Simulation summary

According to rev-vdW-DF2, Cr₂SbBr₂I (Pmm2) has a cell parameter a of 3.607 Å, a b lattice parameter of 5.672 Å, a lattice constant c of 7.786 Å, a density of 5.342 g cm⁻³, a nearest-neighbor distance averaged over all atoms of 2.589 Å and a mean interlayer spacing ⟨d⟩ of 7.786 Å. At the GGA-PBEsol level, the (11-20) face of AlScYN₃ (P3m1) (4.7-Å-thick slab) shows an E_vac − E_CBM of 2.86 eV. According to r2SCAN meta-GGA, the (010) surface of Ge2SiC (Cm) (4.7 Å film) (remark: doubtful) has a WF of 4.72 eV. At the HSE06@PBE level, the (10-10) surface of CaLiAs (P-62m) (12.4 Å film) shows an E_vac − E_CBM of 1.94 eV. According to r2SCAN meta-GGA, the (10-10) face of ordered Ge₀.₇₅Si₀.₂₅ (P6₃mc) (H-terminated 3.5 Å slab) has an E_vac − E_CBM of 3.18 eV. According to GGA-PBE, the (10-10) surface of CoPd (R-3m) (6.1 Å film) has a WF of 4.82 eV. At the DFT-LDA level, a two-dimensional crystal of GST124 (GeSb₂Te₄) (R3m) (layer number N = 1) (remark: doubtful) shows an E_vac − E_CBM of 4.92 eV. At the GGA-PBE level, a neutral zinc-site vacancy (VZn) (site 1 of 3) in ordered Cd₀.₂₅Zn₀.₇₅S (P3m1) (32-atom host supercell) shows an avg. 1NN radial relaxation around the defect (+ outward, − inward) of -0.028 Å and a displacement d_max of the most displaced host atom of 0.200 Å. According to DFT-LDA, the (10-10) face of NbTi₂N₃ (P-3m1) (10.4-Å-thick slab) (remark: doubtful: it includes the strain energy of another functional's geometry) has a surface energy γ of 3.19 J m⁻². At the GGA-PBEsol level, an antimony-on-zinc substitution (SbZn) in ZnCd₂Te₃ (Cm) (1/5 substitution) shows a cell parameter a of 7.793 Å, a b lattice parameter of 13.60 Å, a lattice constant c of 4.624 Å, a mean dopant-site bond length (CN = 4) of 2.982 Å and a relative change in mean atomic volume of 2.672 %. At the r2SCAN meta-GGA level, quaternary Heusler VFeCoAl (F-43m) shows a net spin moment of 0.25 μB/atom. According to MACE-MPA-0+D3(BJ) (machine-learned potential), Sn4S7Se (Cm) has an average volume per atom of 22.6 Å³ per atom. At the AM05 level, an iodine-on-tellurium substitution (ITe) in ordered SnS₁.₅Te₀.₅ (P3m1) (1/4 substitution) (remark: doubtful: it includes the strain energy of another functional's geometry) shows a substitutional energy of -0.72 eV. At the HSE06@PBE level, beta-gallium(II) sulfide shows a theoretical minimum direct energy gap of 2.449 eV. When it is measured, the smallest direct gap is 3.1 eV (hexagonal layered). At the GGA-PBEsol level, the (100) face of tetragonal strontium hafnate (5.7-Å-thick slab) shows a nearest-neighbor distance averaged over all atoms of 2.072 Å, a film thickness t from the outermost nuclear positions of 4.662 Å and a minimum nearest-neighbour distance of 1.907 Å. At the PET-OMat-S (machine-learned potential) level, Mg₄LiB₃N₆ (Im-3m) shows an average volume per atom of 10.6 Å³ per atom. At the GGA-PBEsol level, sodium tantalum oxide (NaTaO₃) (R3c) shows a theoretical E_gap of 2.69 eV. In experiments on NaTaO3 (perovskite, Pnma), the band gap is 3.96 eV. According to GGA-PBE, the (110) face of CsCl-type HgLa (16.6-Å-thick slab) has a DOS near E_F (about ±0.2 eV) of 1.331 states/eV per atom. At the GFN1-xTB (tight binding) level, Ga₄InAlP₃As₃ (P1) shows an average volume per atom of 23.1 Å³ per atom. At the DFT-LDA level, a neutral S vacancy (site 6 of 8) in Mg3Zn5S8 (Pm) (32-atom cell, from the pure elements) (remark: doubtful: it includes the strain energy of another functional's geometry) shows an energy of formation of 4.35 eV. At the GGA-PBEsol level, Co₃Si (P6₃/mmc) shows a cell parameter a of 4.889 Å, a lattice constant c of 3.904 Å, a density of 8.419 g cm⁻³, a nearest-neighbor distance averaged over all atoms of 2.408 Å and a minimum nearest-neighbour distance of 2.408 Å. As measured, Co3Si (P63/mmc) has a = 4.98, c = 4.07 Å (powder). According to PBE0, BiRbK₂ (Fm-3m) has a theoretical E_gap of 1.36 eV. At the GGA-PBE level, Zn₃GaAl₂In₃O₁₂ (Cm) (remark: doubtful: it includes the strain energy of another functional's geometry) shows a ΔH_mix relative to InGaZnO₄ (R3m) and InAlZnO₄ (R3m) of -3.767 meV/atom. According to optB88-vdW, a zinc-on-aluminum substitution (ZnAl) (site 2 of 2) in GaAl₅N₆ (P31m) (6.67% Zn-doped) has a net μ_spin per cell of 0.927 μB and a highest spin magnetic moment among all atomic sites of 0.120 μB.